Computed values

N5Ta4 [#87] was studied in r2SCAN, where its E_form equals -1.3 eV/atom.

Within r2SCAN, MnSiN2 [I-42d] is found to have an E_form of -0.9 eV/atom.

IrSiU [#62] was studied in r2SCAN, where its E_form equals -0.9 eV/atom.

Cs2AuSn [I-42m] was studied in r2SCAN, where its E_form equals -0.3 eV/atom.

Within r2SCAN, GeN2Sr [#14] is found to have an E_form of -0.7 eV/atom.

NiSeO4 [Cmcm] was studied in r²SCAN+U, where its E_form equals -1.0 eV/atom.

BaFe2O6Pr [#139] was studied in r2SCAN, where its E_form equals -2.4 eV/atom.

NiFeSe2 [P4/nmm] was studied in r2SCAN, where its E_form equals -0.3 eV/atom.

AsBeCsO4 [#33] was studied in r²SCAN0, where its E_form equals -2.1 eV/atom.

Within r2SCAN, CsF7W [#146] is found to have an E_form of -3.0 eV/atom.

Within r2SCAN, chalcopyrite AgTe2Tl is found to have an E_form of -0.2 eV/atom. Measurements on AgTe2Tl (I-4m2) find a formation enthalpy of -71.51 kJ/mol, or -0.1853 eV/atom (298 K, EMF).

Within r2SCAN, La3Pt2Sn3 [#189] is found to have an E_form of -1.0 eV/atom.

F23Mn12 [#44] was studied in r²SCAN+U+rVV10, where its E_form equals -2.9 eV/atom.

Within PBE+U, FeVMoO7 [R3] is found to have an E_form of -2.0 eV/atom.

Within PBE, cubic perovskite F3KNi is found to have an E_form of -2.2 eV/atom.

Within r²SCAN+rVV10, ClLiO4 [#31] is found to have an E_form of -0.7 eV/atom. When ClLiO4 (Pnma) is measured, the formation enthalpy is -381 kJ/mol, or -0.6581 eV/atom (298.15 K).